First-principles data

According to WC, Li₂O (#224) has a calculated minimum direct energy gap of 3.093 eV.
According to mBJ, Zn₂STe (#115) has a calculated minimum direct energy gap of 2.124 eV.
According to HSE06@PBE, Nb₂SrO₆ (#123) (+1.5% biaxial strain in the (001) plane) has a calculated minimum direct energy gap of 4.031 eV. In experiments on unstrained Nb2SrO6 (P21/c), the band gap is 4.18 eV (powder, UV-vis diffuse reflectance absorption edge).
According to DFT-PBE, ZrTiS4 (P4/nbm) has a calculated minimum direct energy gap of 0.308 eV.
At the HSE06@PBE level, Zr₂PbSnO₆ (#25) (+0.75% uniaxial strain along [010]) shows a calculated minimum direct energy gap of 2.681 eV.
At the HSE06@PBE level, TaSbO₅ (#63) (at 4.5 GPa) shows a calculated minimum direct energy gap of 3.577 eV.
According to DFT-PBE, Bi2O2S (I4/mmm) (on the lattice of Bi2O2Se) has a calculated minimum direct energy gap of 1.576 eV.
According to hybrid DFT (HSE06), TiAl₂SrO₆ (#123) (on the lattice of SrAl2HfO6) has a calculated minimum direct energy gap of 1.782 eV.
According to HSE06@PBE, CdZnS2 (R3m) (-1.5% biaxial strain in the (10-10) plane) has a calculated minimum direct energy gap of 2.389 eV.
According to GW (G0W0@PBE), CsCl-type LiBr has a calculated minimum direct energy gap of 5.517 eV. Experimentally, LiBr (rock salt, Fm-3m) has a band gap of 7.6 eV (mostly low-temperature values).
At the PBE+D3(BJ) level, Pb₂RbI₅ (#140) shows a calculated minimum direct energy gap of 1.943 eV.
According to PBE0@PBE, α-MgSO₄ has a calculated minimum direct energy gap of 8.606 eV.